Simulation summary

## ordered TiPtGe0.5Si0.5 (space group P-4m2), -1.2% (001) biaxial strain
SevenNet-l3i5 (machine-learned potential) results
total energy per atom referenced to zero strain: 2.123 meV/atom
mean in-plane stress (negative in compression): -1.623 GPa

## RbPbIrH6 (space group P3m1), at the lattice parameters of KPbIrH6
r²SCAN results
remark: without LO-TO splitting
highest Γ-point phonon frequency: 2090 cm-1

## YBiO2I2 (space group P4mm), +3% (001) biaxial strain
r2SCAN+D3(BJ) results
ε⊥ (normal to the (001) plane): -2.828 %

## SnO2 (space group Pmn21)
GGA-PBEsol results
atomic volume: 11.4 Å³/atom
observed: SnO2 (P42/mnm): volume 11.92 Å³/atom (diffraction)

## AgBiO2 (space group C2/m)
RS-DDH results
calculated Eg^dir: 3.595 eV

## AuAgCu (space group Imm2)
HSE results
remark: without LO-TO splitting
highest Γ-point phonon frequency: 159 cm-1

## AgAuCuSbSe4 (space group I-4)
r²SCAN results
atomic volume: 25.6 Å³/atom

## Hf2ZrTa3Cr6 (space group Cmmm)
r²SCAN results
lowest zone-center optical phonon frequency (negative if imaginary): 91.41 cm-1

## ordered LaSn0.25Ge0.75 (space group Cm)
SevenNet-l3i5 (machine-learned potential) results
atomic volume: 28.5 Å³/atom

## ordered Sn0.5Ge0.5 (space group P3m1)
AM05 results
atomic volume: 28.9 Å³/atom

## As2Se3 (space group C2/m), ε_[100] = +1.5%, uniaxial
rVV10 results
total energy per atom referenced to zero strain: 0.630 meV/atom
longitudinal stress in uniaxial tension (+) or compression (−): 0.515 GPa

## NBrCl (space group P-1), +2.4% biaxial strain parallel to (100), zero out-of-plane strain
r2SCAN+D3(BJ) results
calculated Eg^dir: 2.078 eV

## WMoSn (space group I4/mmm)
HSE results
elastic modulus C33: 300.7 GPa
elastic modulus C44: 91.25 GPa
ν (Hill average): 0.250
longitudinal acoustic velocity (polycrystalline average): 5.208 km s⁻¹
S-wave velocity of the polycrystalline material: 3.006 km s⁻¹
Debye temperature ΘD from the average sound velocity: 375.9 K

## Hf4ZrN4 (space group I4/m)
DFT-LDA results
remark: doubtful: it includes the strain energy of another functional's geometry
ΔHf: -2.01 eV atom⁻¹

## Mg2Cd3SSe4 (space group Imm2)
PET-MAD-S 1.6 (machine-learned potential) results
bulk modulus K: 50 GPa

## ordered Mg0.25Hg0.75S0.5Se0.25Te0.25 (space group Cm)
r²SCAN results
average distance d_avg from Hg to the 4 nearest atoms: 2.665 Å
average distance d_avg from Mg to the 4 nearest atoms: 2.605 Å

## ordered Mg0.25Cd0.75S0.5Se0.5 (space group R3m)
HSE results
remark: without LO-TO splitting
highest Γ-point phonon frequency: 307 cm-1

## Nb3Cu2 (space group I4/mmm), at the lattice parameters of V3Cu2
LAK results
average DOS within approximately ±0.2 eV of the Fermi level: 0.550 states/eV per atom

## Cu2GaScS4 (space group I-42m)
N12-SX results
calculated Eg^dir: 2.353 eV

## antiperovskite Gd3AlC, -3.6% (001) biaxial strain
HSEsol results
magnetic moment: 4.24 μB per atom

## Ta2NbSi3C6 (space group P3m1)
r2SCAN-L results
ΔHf: -0.02 eV atom⁻¹

## scheelite-type SrZnF4
vdW-DF2 results
calculated Eg^dir: 4.853 eV

## ordered Mg0.5Zn0.5O (space group P-6m2)
PET-MAD-S 1.6 (machine-learned potential) results
mean κ_lat (T = 300 K): 31.11 W/m·K
κL perpendicular to c at room temperature: 24.89 W/m·K
c-axis lattice thermal conductivity at room temperature: 43.56 W/m·K
Tr(κL)/3 at room temperature with zero isotopic mass variance: 32.47 W/m·K

## Y2CSe (space group P63/mmc)
PET-OMAD-S (machine-learned potential) results
Hill-averaged shear modulus GH: 68.45 GPa
VRH Young's modulus: 167.3 GPa
elastic modulus C11: 180.5 GPa
elastic modulus C12: 50.32 GPa
elastic modulus C13: 60.44 GPa
elastic modulus C33: 200.8 GPa